r2SCAN predicts that B2 VRu (Pm-3m) (+1.8% shear strain between [001] and [110]) has a calculated bandgap energy of 0.00 eV. When unstrained VRu (CsCl type, Pm-3m) is measured, the band gap is 0 eV (a metal, no gap).
PBEsol gives TaNbB2 (P-6m2, #187) a calculated bandgap energy of 0.00 eV.
r2SCAN predicts that B2 ScZn has a calculated bandgap energy of 0.00 eV.
PBE gives zinc-blende cadmium selenide a calculated bandgap energy of 0.49 eV. As measured, it has a band gap of 1.7 eV (zincblende, 300 K).
PBEsol gives HfWMoC2 (R3m, #160) a calculated bandgap energy of 0.00 eV.
LDA predicts that rock-salt BaSe (Fm-3m) (+1% biaxial strain in the (001) plane, other dimensions held) has a calculated bandgap energy of 1.75 eV. Experimentally, unstrained BaSe (Fm-3m) has a band gap of 3.58 eV.
r2SCAN predicts that NbC (Fm-3m) (on the lattice of VC) has a calculated bandgap energy of 0.00 eV. In experiments on unstrained NbC (NaCl type, Fm-3m), the band gap is 0 eV (a metal, no gap).
r2SCAN predicts that Hf2CB (R-3m, #166) (in the Hf2CN lattice) has a calculated bandgap energy of 0.00 eV.
GW (G0W0@PBE) predicts that hexagonal diamond Si (P63/mmc) (at 8 GPa) has a calculated bandgap energy of 0.73 eV. Measurements on Si (4-layer polytype, P63/mmc) at ambient pressure find a band gap of 1.2 eV (optical transmission).
PBEsol predicts that Ti2CAs (R-3m) has a calculated bandgap energy of 0.00 eV.
PBEsol predicts that antifluorite lithium selenide (Fm-3m, #225) has a calculated bandgap energy of 2.81 eV.
PBEsol predicts that GaAlN2 (P4/mmm) (+0.75% uniaxial strain along [110]) has a calculated bandgap energy of 1.02 eV.
HSE06 gives KF (Fm-3m) (at 15 GPa) a calculated bandgap energy of 9.88 eV. Experimentally, KF (Fm-3m) at ambient pressure has a band gap of 11.0 eV.
HSE06 predicts that Mg2FeBr6 (Fm-3m, #225) has a calculated bandgap energy of 0.00 eV.
PBEsol predicts that AlB2-type vanadium diboride (P6/mmm, #191) (ε_[11-20] = -0.75%, uniaxial) has a calculated bandgap energy of 0.00 eV. In experiments on unstrained VB2 (P6/mmm), the band gap is 0 eV (a metal, no gap).
GW (G0W0@PBE) gives GeSiO4 (Cmmm, #65) a calculated bandgap energy of 5.64 eV.
mBJ predicts that YGaN2 (P3m1, #156) ((11-20) biaxial strain, ε = -0.75%) has a calculated bandgap energy of 2.20 eV.
HSE06@PBE predicts that GaBP2 (P-4m2, #115) ((001) biaxial strain, ε = +3%) has a calculated bandgap energy of 1.40 eV.
HSE06@PBE predicts that Al2PSb (P3m1, #156) (external pressure of 2 GPa) has a calculated bandgap energy of 0.96 eV.
PBE gives BeZnS2 (P-4m2, #115) (-3.6% axial strain along [100] at fixed cross-section) a calculated bandgap energy of 2.74 eV.
r2SCAN predicts that KCuTe (P4/nmm) has a calculated bandgap energy of 1.02 eV.
rSCAN gives zinc-blende beryllium sulfide (F-43m, #216) (ε_[110] = +1%, uniaxial) a calculated bandgap energy of 3.51 eV. In experiments on unstrained BeS (F-43m), the band gap is 5.5 eV.
GFN1-xTB (tight binding) predicts that boron phosphide (P6_3/mmc, #194) (remark: doubtful: it relaxed to a cell whose proportions differ from the given one's by over 8%) has a calculated bandgap energy of 0.00 eV. Measurements on BP (F-43m) find a band gap of 2.1 eV.
GW (G0W0@PBE) predicts that NaCl-type calcium selenide ((001) biaxial strain, ε = -1.2%) has a calculated bandgap energy of 3.49 eV. Experiment gives unstrained CaSe (NaCl type, Fm-3m) a band gap of 3.85 eV (single crystal, 2 K, indirect, X conduction band to Gamma valence band).
PBEsol gives B2NP (P-4m2, #115) (biaxially strained by -1.5% in the (001) plane, cell otherwise fixed) a calculated bandgap energy of 0.96 eV.
GW (G0W0@PBE) gives TiPdSn (F-43m, #216) (in the HfPdSn lattice) a calculated bandgap energy of 0.53 eV.
PBE0@PBE gives CdZnS2 (P3m1) a calculated bandgap energy of 3.17 eV.
PBEsol gives fluorite-type PtGa2 (Fm-3m, #225) (+1.12% [110]/[001] shear strain) a calculated bandgap energy of 0.00 eV. Experiment gives unstrained PtGa2 (CaF2 type, Fm-3m) a band gap of 0 eV (a metal, no gap).
HSE06 gives LaCuO2 (C2/m, #12) a calculated bandgap energy of 3.88 eV.
LDA gives CaCd2As2 (P-3m1, #164) a calculated bandgap energy of 0.25 eV.
PBE+D3(BJ) predicts that zinc-blende InP (F-43m) (+2.4% uniaxial strain along [111]) has a calculated bandgap energy of 0.47 eV. In the lab, unstrained InP (F-43m) shows a band gap of 1.35 eV (300 K).
HSE06@PBE predicts that K4Br3F (Pm-3m, #221) has a calculated bandgap energy of 5.91 eV.